DFT (r2SCAN) predicts that scheelite-type O₄VY (+1% uniaxial deformation along [001]) has a volume of 11.9 Å³ per atom. When unstrained O4VY (I41/amd) is measured, the volume is 13.28 Å³/atom (diffraction). vdW-DF-cx predicts that tetragonal IrLaP₂Ru (I-4m2) has a volume of 17.5 Å³ per atom. DFT (r2SCAN) gives monoclinic Cd₂HgSe₃ (Cc) (-0.75% (001) biaxial strain) a volume of 28.8 Å³ per atom. SevenNet-l3i5 (machine-learned potential) predicts that hexagonal Ni₆P₄Ti (P-6m2) has a volume of 11.7 Å³ per atom. BEEF-vdW predicts that orthorhombic GaTa (Cmcm) has a volume of 16.6 Å³ per atom. DFT (PBEsol) gives orthorhombic AlGaSb₂ (Pmm2) a volume of 28.9 Å³ per atom. PET-OMAD-S (machine-learned potential) gives Mg3CdSe4 (R-3m) a volume of 20.8 Å³ per atom. DFT (LDA) predicts that HfIrCuAl (F-43m) has a volume of 14.7 Å³ per atom. MS2 predicts that zinc-blende GeSi (+1.5% uniaxial deformation along [110]) has a volume of 21.6 Å³ per atom. hybrid DFT (HSE06) predicts that Pd4Cu (Fmmm) has a volume of 14.4 Å³ per atom. DFT (PBEsol) gives trigonal Be₂Cd₄STe₅ (P3m1) a volume of 28.6 Å³ per atom. MS1 gives La2AsSe (P4/mmm) a volume of 28.8 Å³ per atom. PET-OMAD-S+D3(BJ) (machine-learned potential) predicts that monoclinic CdMg₂Se₄Zn (Cm) (+3% (010) biaxial strain) has a volume of 25.6 Å³ per atom. DFT (r2SCAN) gives tetragonal AlN₄Sc₃ (I4/mmm) (-0.5% (001) biaxial strain) a volume of 10.7 Å³ per atom. PET-OMat-S (machine-learned potential) gives monoclinic BiSb₃Sc₆Te₂ (C2) a volume of 25.9 Å³ per atom. PET-OMat-S (machine-learned potential) predicts that trigonal Ge₅SiSn₂ (P3m1) (+3% uniaxial deformation along [0001]) has a volume of 27.1 Å³ per atom.